Computed values

formula & space group & system & experiment & functional & theoretical electronic band gap [eV] \\
\hline
δ-Pd2Al3 (0001) surface & - & film 5.2 angstroms in thickness & - & GGA-PBE & 0.00 \\
CuPt-ordered In0.5Ga0.5P (11-20) surface & - & film 4.0 angstroms in thickness & bulk In0.5Ga0.5P (CuPt-ordered, R3m): band gap = 1.8 eV (298 K, approximate, spontaneously ordered sample) & GGA-PBEsol & 1.78 \\
In2GaP2Sb (11-20) surface & P3m1 & film 8.5 angstroms in thickness & - & GGA-PBE & 0.91 \\
frohbergite (iron ditelluride) & - & - & band gap = 0.92 eV (thermal gap) & HSEsol & 1.09 \\
aluminum arsenide (AlAs) & - & (110) slab, film 10.1 angstroms in thickness & bulk AlAs (F-43m): band gap = 2.16 eV (approximate) & PW91 & 0.84 \\
rock-salt scandium nitride & Fm-3m & - & band gap = 0.9 eV & LDA (VWN) & 0.00 \\
germanium (Ge) & - & (001) slab, hydrogen-terminated film, 14.4 Å thick & - & HSE & 1.38 \\
MgZnCdO3 & Cm & - & - & r2SCAN+D3(BJ) & 1.09 \\
AlBN2 & R3m & - & - & HSE06@PBE & 4.47 \\
rutile tin dioxide (100) surface & P4_2/mnm & film 9.7 angstroms in thickness & bulk SnO2 (P42/mnm): band gap = 3.6 eV (300 K, optical) & RPBE+D3 & 1.45 \\
Al4P3As & R3m & (11-20) surface, 9.8 Å film & - & BLYP & 1.08 \\
γ-lithium aluminum oxide (001) surface & - & film 7.9 angstroms in thickness & - & HSE06@PBE & 5.42 \\